Calculated properties

[GGA-PBEsol] rhombohedral intermetallic MoAu₄ (R3̄m): formation enthalpy = 0.11 eV/atom
[GGA-PBEsol] orthorhombic SnSi₃CGe₃ (Pmm2): GH = 57.65 GPa, modulus of elasticity (Hill average) = 141.9 GPa, Poisson's ratio (Voigt–Reuss–Hill average) = 0.231, Vickers hardness HV from an empirical formula = 8.705 GPa, longitudinal wave velocity of the polycrystalline aggregate = 5.995 km/s, polycrystalline transverse sound velocity = 3.547 km/s
[r²SCAN] tetragonal Cu₂ZnZrSe₄ (copper zinc zirconium selenide) (I4̄2m): volume per atom = 23.1 Å³ per atom
[LDA] hexagonal LuTe (lutetium telluride) (P6̄m2), on the lattice of ZrTe (remark: without LO-TO splitting): highest phonon wavenumber at q = 0 (without LO–TO splitting) = 207 1/cm
[MACE-MPA-0 (machine-learned potential)] cubic intermetallic ZnTiIrGa (F4̄3m) (remark: without LO-TO splitting): highest phonon wavenumber at q = 0 (without LO–TO splitting) = 225 1/cm
[GGA-PBEsol] cubic HfV₂O₇ (Pa3̄): formation enthalpy = -2.75 eV/atom
[HSE] orthorhombic Sr₂PdO₃ (strontium palladium oxide) (Immm): volume per atom = 15.0 Å³ per atom; vs observed: volume 15.10 Å³/atom (diffraction)
[GGA-PBEsol] CrC (Cmcm): formation enthalpy = 0.20 eV/atom
[r²SCAN] Be4CdZn3Te8 (P3m1): volume per atom = 26.3 Å³ per atom
[GGA-PBEsol] hexagonal intermetallic CuZrSn (P6₃mc) (remark: without LO-TO splitting): highest phonon wavenumber at q = 0 (without LO–TO splitting) = 219 1/cm
[PET-MAD-S 1.6+D3(BJ) (machine-learned potential)] tetragonal Mg₂HgZn₂Se₅ (magnesium mercury zinc selenide) (I4̄m2): lowest optical-branch frequency at the BZ center (negative for an imaginary mode) = 26.88 1/cm
[rVV10] trigonal Hf₂PtS₆ (hafnium platinum sulfide) (P3̄m1), +1% uniaxial strain along [11-20]: total energy per atom referenced to zero strain = 0.909 meV atom⁻¹, tension-positive uniaxial stress = 1.343 GPa
[MACE-MPA-0+D3(BJ) (machine-learned potential)] monoclinic CaBiAlO₄ (calcium bismuth aluminum oxide) (C2/m): largest normal-mode wavenumber at the simulation cell's Brillouin-zone center = 752.0 1/cm
[r2SCAN+rVV10] monoclinic Mo₃S₄Se₂ (Cm), on the lattice of Hf3S4Se2 (remark: doubtful): largest local magnetic moment (spin contribution) = 1.175 μ_B
[MACE-MPA-0 (machine-learned potential)] AgNi2VS4 (P-42m), +2.4% uniaxial strain along [110] (remark: without LO-TO splitting): highest phonon wavenumber at q = 0 (without LO–TO splitting) = 369 1/cm
[r²SCAN] Ga5P3Sb2 (I-4m2), on the lattice of Al5P3Sb2: mean nearest-neighbour (NN) spacing = 2.457 Å, Ga-site bond length averaged over the 4 nearest neighbours = 2.493 Å